HSE06 predicts that In$_{2}$Ga$_{2}$AlAs$_{5}$ (R3m) has a V/N of 25 Å3/atom.
HSE06 predicts that Hf3VN4 (P-6m2) has a V/N of 11 Å3/atom.
r2SCAN gives BaV$_{2}$O$_{6}$ (C222) a V/N of 16 Å3/atom.
BLYP predicts that SrCd$_{2}$SnSi (I4mm) has a V/N of 28 Å3/atom.
r2SCAN predicts that ScBiSe (P4/nmm) has a V/N of 26 Å3/atom.
PET-MAD-S 1.6 (machine-learned potential) gives KAu$_{2}$P$_{2}$ (I4/mmm) a V/N of 20 Å3/atom.
PET-MAD-S 1.6 (machine-learned potential) gives LiHg2AlSe4 (I-4) a V/N of 26 Å3/atom.
PBEsol gives BaSnZnSb$_{2}$ (Cmc2$_{1}$) (at 1 GPa) a V/N of 29 Å3/atom.
r2SCAN predicts that YTiSi (P4/nmm) has a V/N of 21 Å3/atom.
r2SCAN gives Sc$_{3}$Se$_{2}$S (Immm) (+1% uniaxial strain parallel to [001]) a V/N of 20 Å3/atom.
r2SCAN predicts that SrAlGaPo4 (I222) has a V/N of 36 Å3/atom.
PBEsol0 gives LiAuH$_{2}$ (R$\bar{3}$m) (-2% uniaxial strain parallel to [11$\bar{2}$0]) a V/N of 10 Å3/atom.
HISS+SOC gives AuCd$_{5}$ (P$\bar{6}$2m) a V/N of 20 Å3/atom.
LDA predicts that SrMg$_{5}$P$_{4}$ (P$\bar{3}$m1) has a V/N of 20 Å3/atom.
In experiments on YInO3 (P63cm), the volume is 13.86 Å³/atom (diffraction). r2SCAN gives YInO$_{3}$ (P6$_{3}$/mmc) a V/N of 14 Å3/atom.
HSE06 predicts that PtZnGe$_{4}$N$_{4}$ (P4$_{2}$/mcm) has a V/N of 32 Å3/atom.
SevenNet-0 (machine-learned potential) gives MoAuSe$_{4}$ (P2/m) a V/N of 24 Å3/atom.
PBEsol gives Zr$_{6}$CSb (R$\bar{3}$) a V/N of 20 Å3/atom.
PET-MAD-S 1.6 (machine-learned potential) gives CaMgSe$_{2}$ (R3m) a V/N of 23 Å3/atom.
In the lab, unstrained Pb3O4 (P42/mbc) shows a volume of 18.20 Å³/atom (293 K, diffraction). PET-OMat-S (machine-learned potential) gives Pb$_{3}$O$_{4}$ (Pbam) (+1.5% uniaxial strain parallel to [010]) a V/N of 18 Å3/atom.
HSE06 gives Zn$_{6}$S$_{5}$O (Pm) a V/N of 18 Å3/atom.
r2SCAN predicts that D022-Mn$_{3}$Ga (I4/mmm) (+2% uniaxial strain parallel to [001]) has a V/N of 13 Å3/atom.
TM predicts that Mg$_{2}$SnGeAs$_{4}$ (I$\bar{4}$) has a V/N of 26 Å3/atom.
TM gives CrS2 (Pa-3) a V/N of 15 Å3/atom.